RuWO₅ in Amm2, (100) biaxial strain, ε = +1.5% / r²SCAN / calculated band gap: 0.00 eV
MgPbSeTe in Pmm2 / LDA (remark: doubtful: the gap is so narrow that the bands may be crossed or inverted) / calculated minimum direct band gap: 0.314 eV
Ca2Rh in Fm-3m / HISS / atomic volume: 27.8 Å3/atom
C₁₇H₁₃F₃O₅S in P1̄, at a pressure of 2 GPa / HSE06+D3(BJ) (remark: doubtful: the cell isn't fully relaxed; without LO-TO splitting) / highest Γ-point phonon frequency: 3295 1/cm
InNiSb in F4̄3m / LDA / B0: 106 GPa
Pb₂NiAsO₆ in I4/mmm / PBE+U / calculated gap between occupied and unoccupied bands at the sampled k-points (may overestimate the band gap, reported as 0 below 0.1 eV): 0.00 eV
CsBe₄As₃ in P4/mmm / r²SCAN / B0: 50 GPa
ScAl₃S₄F₄ in P3m1, cell parameters taken from Al₃GaS₄F₄ / GAM / calculated minimum direct band gap: 3.631 eV
SrMg₂Cu in Cmcm / BEEF-vdW / formation energy per atom: -0.13 eV atom⁻¹
MnTiVO4 in Cm, -0.8% biaxial strain in the (010) plane / GGA-PBEsol (remark: doubtful: the average over energy may be far from the value at the Fermi level itself, and can even change the other way) / N(E) within ~0.2 eV of EF: 0.404 states/eV per atom
CeZnGe in P6₃/mmc / PBEsol+SOC / magnetic moment per atom: 0.17 μB/atom
CdH2 in Pbcn / LDA / average electron effective mass: 0.23 m_0
Pb₂P₃O₁₀ in Cm / TPSS / N(E) within ~0.4 eV of EF: 0.315 states/eV per atom
Nb4Co5Ni3 in Pm / LDA / N(E) within ~0.4 eV of EF: 1.447 states/eV per atom
Hf₄TaSe₈Te₂ in P3m1 / r²SCAN+rVV10 / calculated band gap: 0.00 eV
GdSiO in R-3m / GGA-PBEsol / atomic volume: 17.4 Å3/atom
FeIr4In3 in P4/mmm, +2.4% biaxial strain in the (001) plane, other dimensions held / HSE / magnetic moment per atom: 0.58 μB/atom
SnCu₂SeS₂ in C2/m / PET-OMat-S (machine-learned potential) (remark: doubtful: it relaxed to a cell whose proportions differ from the given one's by over 8%; without LO-TO splitting) / highest Γ-point phonon frequency: 334 1/cm
Hf₈Ru₃Pd in P4/mmm / PET-OMat-S (machine-learned potential) / B0: 144 GPa
CoPd₃Ni₄ in P4/mmm / EAM (force field) (remark: without LO-TO splitting) / highest Γ-point phonon frequency: 280 1/cm
WMo₂Ni in R3̄m / optB88-vdW (remark: doubtful: it includes the strain energy of another functional's geometry) / formation energy per atom: 0.31 eV atom⁻¹
Ba₃Mn₂O₃S₄ in P6₃ / GGA-PBEsol / magnetic moment per atom: 0.45 μB/atom
Co₅In₂Ni in R3m, (101̄0) biaxial strain, ε = -1% / PET-OMat-S (machine-learned potential) / energy relative to the unstrained structure: 1.435 meV per atom / mean in-plane stress (negative in compression): -1.643 GPa
beta-cristobalite-type germanium(IV) oxide in I4̄2d / GW (G0W0@PBEsol) / calculated band gap: 6.42 eV [lab value: GeO2 (rutile, P42/mnm): band gap 4.68 eV (10 K, optical absorption)]
HgAs₂ in Pna2₁, cell parameters taken from ZnAs₂ / r²SCAN / directional harmonic mean hole mass ⟨1/mh*⟩⁻¹: 0.303 m_0
InZnVF6 in P312, no spin / GGA-PBEsol / atomic volume: 15.9 Å3/atom
GeSiO₃ in P2/c / GGA-PBEsol / average electron effective mass: 0.97 m_0
inverse trirutile Cr₂TeO₆, moments aligned ferromagnetically / r²SCAN0 / calculated band gap: 4.49 eV
BaSc₂FeO₆ in R3̄ / CHGNet 0.3.0 (machine-learned potential) / B0: 88 GPa
Pb₃MgO in Pm3̄m / MACE-MPA-0 (machine-learned potential) / atomic volume: 25.5 Å3/atom
C₆H₄ClNO in P2₁ / CAM-B3LYP / calculated minimum direct band gap: 5.570 eV
Al₅N₂As₂Sb in Cm / r²SCAN / calculated band gap: 0.00 eV